First-principles data

When Cl₃InK (R3, rhombohedral) is calculated with DFT (PBEsol), the harmonic average of the effective mass of holes over crystal directions is 1.229 m0, the shear modulus (VRH average) is 6.05 GPa, the aggregate Young's modulus Y (VRH) is 16.39 GPa, the elastic stiffness constant C11 is 30.50 GPa, the elastic stiffness constant C12 is 18.92 GPa and the elastic stiffness constant C13 is 15.55 GPa.
When AuCuSe₄SnZn (I-4, tetragonal) is calculated with DFT (PBEsol), the lowest optical phonon frequency at Γ (imaginary shown as negative) is 23.96 cm⁻¹.
We ran DFT-LDA on As₂Br₂Hg₃ (P-1, triclinic) and found that its harmonic average of the effective mass of holes over crystal directions is 0.205 m0 and its highest phonon frequency at q = 0 for the cell used in the calculation is 235.7 cm⁻¹.
We ran r²SCAN+SOC on ordered Sn₀.₂₅Si₀.₂₅Ge₀.₅ (Fmm2, orthorhombic) (+4.5% (010) biaxial strain) and found that its DOS within ~0.2 eV of EF is 0.076 states/eV per atom.
We ran PET-MAD-S 1.6 (machine-learned potential) on CaCu₂Si (R-3m, rhombohedral) and found that its enthalpy of formation is -0.35 eV/atom.
When AgPt₃ (I4/mmm, tetragonal) is calculated with WC, the volume per atom is 15.5 Å³ per atom. In the lab, AgPt3 (Pm-3m) shows a volume of 14.83 Å³/atom (diffraction).
We ran HSE12s on KRbSe (Pnma, orthorhombic) and found that its calculated VBM–CBM gap is 2.86 eV.
When RhPt2Zn (Cmmm) (-4.5% biaxial strain in the (001) plane, other dimensions held) is calculated with HSEsol (remark: without LO-TO splitting), the top zone-centre optical mode is 303 cm⁻¹.
When CHf₂N₂Zr (P3m1, trigonal) is calculated with HSE06 hybrid DFT (remark: without LO-TO splitting), the top zone-centre optical mode is 614 cm⁻¹.
We ran DFT (PBEsol) on AlAs₂Ga₂P (Cm, monoclinic) (remark: without LO-TO splitting) and found that its top zone-centre optical mode is 415 cm⁻¹.
We ran HSE06 hybrid DFT on NbSe₆Sn₃Ta₂ (P-62m, hexagonal) and found that its bulk modulus B is 67 GPa.
When Al₂Ge₂MgSr (P-3m1, trigonal) is calculated with DFT (PBEsol), the volume per atom is 21.0 Å³ per atom.
When CaPtSiSn₂ (I4mm, tetragonal) is calculated with MS1, the DOS within ~0.2 eV of EF is 0.250 states/eV per atom.
We ran r2SCAN meta-GGA on Cu₂SSe₃SnZn (Cm, monoclinic) (remark: doubtful: differences from other cells or methods may come from unequal k-meshes, smearings or other settings; without LO-TO splitting) and found that its top zone-centre optical mode is 309 cm⁻¹.
When Al₃BP₃Sb (Amm2, orthorhombic) is calculated with PET-OMat-S (machine-learned potential), the volume per atom is 20.4 Å³ per atom.
When CoCu₂Ru₂ (Immm, orthorhombic) (cell parameters taken from Ru₂Rh₂Co) is calculated with DFT-LDA, the DOS within ~0.2 eV of EF is 1.341 states/eV per atom, the degree of spin polarisation around EF is -10.71 % and the largest local magnetic moment (spin contribution) is 0.940 μB.